{"formula": "Li5Se5Ta", "sg": "C2/m, No. 12", "xc": "HSE06@PBE", "computed minimum direct band gap [eV]": 1.393}
{"formula": "O2Ti", "sg": "P4_2/nmc, No. 137", "measured": "O2Ti (anatase, I41/amd): smallest direct gap = 3.98 eV (experiment quoted from earlier work)", "xc": "hybrid DFT (HSE06)", "computed minimum direct band gap [eV]": 3.991}
{"formula": "ordered InGa0.5Al0.5O3", "sg": "P-6m2, No. 187", "case": "biaxial ε_∥ = +3%, (11-20) plane", "xc": "HSE06@PBE", "computed minimum direct band gap [eV]": 3.120}
{"formula": "cubic CaO3Zr", "sg": "Pm-3m, No. 221", "case": "fixed SrZrO3 cell", "xc": "PBE0@PBE", "computed minimum direct band gap [eV]": 6.332}
{"formula": "BaSnF4", "sg": "P4/nmm", "case": "on the lattice of PbSnF4", "xc": "DFT-LDA", "computed minimum direct band gap [eV]": 3.308}
{"formula": "ordered GaP0.25As0.75", "sg": "R3m, No. 160", "measured": "GaP0.25As0.75 (alloy, F-43m): band gap = 1.72 eV (film, photoluminescence)", "xc": "r2SCAN+D4", "computed minimum direct band gap [eV]": 0.889}
{"formula": "CdGeH2O4", "sg": "Pm, No. 6", "case": "+1% biaxial (001) strain at constant perpendicular cell length", "xc": "mBJ", "computed minimum direct band gap [eV]": 3.307}
{"formula": "Cl4GaLi", "sg": "C2/m, No. 12", "case": "+1.5% [010] uniaxial strain", "xc": "PBE+D3(BJ)", "computed minimum direct band gap [eV]": 3.257}
{"formula": "ordered In0.5Ga0.5Se", "case": "isolated sheet", "xc": "DFT (PBEsol)", "computed minimum direct band gap [eV]": 1.824}
{"formula": "ordered Sc0.5In0.25Ga0.25N", "sg": "P3m1, No. 156", "case": "fixed Sc2InAlN4 cell", "xc": "GW (G₀W₀@PBE)", "computed minimum direct band gap [eV]": 2.147}
{"formula": "CaH12O6Br2", "sg": "P321", "case": "+0.5% uniaxial strain along [0001]", "xc": "DFT (PBEsol)", "computed minimum direct band gap [eV]": 4.173}
{"formula": "ordered W0.5Mo0.5O3", "case": "isolated sheet", "xc": "GLLB-SC", "computed minimum direct band gap [eV]": 3.585}
{"formula": "AlO4Sb", "sg": "P3_121, No. 152", "xc": "HSE06@PBE", "computed minimum direct band gap [eV]": 4.506}
{"formula": "Ga2O3", "sg": "P3_121, No. 152", "measured": "Ga2O3 (β, C2/m): smallest direct gap = 4.9 eV (ARPES)", "xc": "PW91", "computed minimum direct band gap [eV]": 1.819}
{"formula": "rock salt FLi", "case": "at p = 2.5 GPa", "measured": "FLi (Fm-3m) at ambient pressure: band gap = 13.6 eV (direct)", "xc": "WC", "computed minimum direct band gap [eV]": 9.050}
{"formula": "cubic perovskite HfO3Sr", "measured": "HfO3Sr (Pnma): band gap = 6.1 eV (film, spectroscopic ellipsometry)", "xc": "GW (G₀W₀@LDA)", "computed minimum direct band gap [eV]": 6.164}